MgBeSe4 [P2_1/c] by PBE → mass density 4.813 g/cc, ⟨dNN⟩ 2.464 Å, lattice parameter a 6.190 Å, b-axis length 6.237 Å, unit-cell parameter c 6.242 Å, lattice angle β of the conventional cell 90.27 degrees
beta-tin monosulfide by HSE06@PBE → calculated energy gap 0.66 eV [observed: SnS (orthorhombic, Pnma): band gap 1.07 eV (ceramic)]
CdMn3Se4 [P3m1], biaxial ε∥ = +0.8%, (0001) plane by optB86b-vdW+U → max. atomic spin moment ms 4.602 μ_B
Mg3SSe2 [P3m1], -0.5% uniaxial deformation along [11-20] by PBE → total energy per atom referenced to zero strain 0.105 meV atom⁻¹, applied uniaxial stress (σ > 0 for tension) -0.251 GPa